Computed values

When Zr3Mg3N [Fd-3m] is calculated with r²SCAN+rVV10, the bulk modulus is 98 GPa. We ran r²SCAN+rVV10 on SnInO2 [R-3m] and found that its bulk modulus is 125 GPa. When double perovskite WMgGdNaO6 is calculated with DFT (r2SCAN), the bulk modulus is 139 GPa. We ran DFT (r2SCAN) on In2PtCa [Cmcm] and found that its bulk modulus is 75 GPa. We ran r²SCAN+rVV10 on Rh3Te4 [C2/m] and found that its bulk modulus is 98 GPa. We ran DFT (r2SCAN) on CuNiFeGe2 [Pmma] and found that its bulk modulus is 139 GPa. When ZnTi2N MAX phase is calculated with DFT (r2SCAN), the bulk modulus is 153 GPa. When Sr2SiTe2Se2 [P21/m] is calculated with r²SCAN+rVV10, the bulk modulus is 34 GPa. When Cd3Hg8CuTe12 [P1] is calculated with r²SCAN+rVV10, the bulk modulus is 44 GPa. We ran DFT (r2SCAN) on NiCoHo [Imma] and found that its bulk modulus is 121 GPa. When ScAsTe [Pnma] is calculated with r²SCAN+rVV10, the bulk modulus is 77 GPa. We ran DFT (r2SCAN) on Y6Co2Ga [Immm] and found that its bulk modulus is 53 GPa. When MnGe2Se4 [C2/m] is calculated with r²SCAN+rVV10, the bulk modulus is 31 GPa. When Zn15Mg2Sm2 [R-3m] is calculated with DFT (r2SCAN), the bulk modulus is 85 GPa. We ran DFT (r2SCAN) on FeB-type CuLa and found that its bulk modulus is 53 GPa. When TiY4N4 [I4/m] is calculated with DFT (r2SCAN), the bulk modulus is 138 GPa. We ran r²SCAN+rVV10 on AgY2Te [Cmcm] and found that its bulk modulus is 68 GPa. We ran r²SCAN+rVV10 on Pd3Ta2S8 [Pbam] and found that its bulk modulus is 37 GPa. When Li7O2BrCl2 [I4/mmm] is calculated with DFT (r2SCAN), the bulk modulus is 47 GPa. When SrGaAlTe4 [I222] is calculated with r²SCAN+rVV10, the bulk modulus is 29 GPa. When Bi2P4O13 [C2/c] is calculated with DFT (r2SCAN), the bulk modulus is 51 GPa. We ran DFT (r2SCAN) on Ti3V3C [Fd-3m] and found that its bulk modulus is 158 GPa. When Ge5Te7 [C2/m] is calculated with r²SCAN+rVV10, the bulk modulus is 30 GPa. When Pd6TaHf [P4/mmm] is calculated with DFT (r2SCAN), the bulk modulus is 209 GPa. We ran DFT (r2SCAN) on Nb7P4 [C2/m] and found that its bulk modulus is 211 GPa. We ran r²SCAN+rVV10 on LaOTeSe2 [P4/nmm] and found that its bulk modulus is 68 GPa. We ran DFT (r2SCAN) on Ru16GaCa7O48 [P-31m] and found that its bulk modulus is 116 GPa. We ran r²SCAN+rVV10 on β-GeTe and found that its bulk modulus is 54 GPa. When GeTe (rhombohedral, R3m) is measured, the bulk modulus is 38.7 GPa (ceramic, 300 K, derived from ultrasonic sound velocities). When D88 Zr5Si3 is calculated with DFT (LDA), the bulk modulus is 142 GPa. We ran DFT (r2SCAN) on NdNiAl4 [Cmcm] and found that its bulk modulus is 94 GPa. We ran DFT (PBEsol) on Al3Zr5N [P63/mcm] and found that its bulk modulus is 122 GPa. When K2Rb2OBr2 [I4/mmm] is calculated with r²SCAN+rVV10, the bulk modulus is 19 GPa.